With PBE, we obtain for tetragonal Sr3Fe2O5Cl2 (I4/mmm) a mean atomic volume of 16.0 A^3/atom. Experiment gives Sr3Fe2O5Cl2 (I4/mmm) a volume of 15.40 Å³/atom (diffraction).

With PBE, we obtain for cubic Gd3InN (gadolinium indium nitride) (Pm-3m) a mean atomic volume of 23.3 A^3/atom. Experimentally, it has a volume of 23.00 Å³/atom (diffraction).

Calculations on cubic perovskite BaMoO3 with r²SCAN yield a mean atomic volume of 13.3 A^3/atom.

Calculations on tetragonal Rb2MgHgF6 (rubidium magnesium mercury fluoride) (P4/mmm) with r²SCAN yield a mean atomic volume of 15.9 A^3/atom.

Calculations on As2Te11Cl4 (C2) with r2SCAN+D4 yield a mean atomic volume of 34.2 A^3/atom.

Calculations on vacancy-ordered double perovskite Rb2PtBr6 (Fm-3m) with r2SCAN+rVV10 yield a mean atomic volume of 30.8 A^3/atom.

With r2SCAN+rVV10, we obtain for orthorhombic Cs2BaF4 (cesium barium fluoride) (Cmce) a mean atomic volume of 26.0 A^3/atom.

Calculations on TlBiTe2 (R-3m) with r2SCAN+rVV10 yield a mean atomic volume of 34.8 A^3/atom.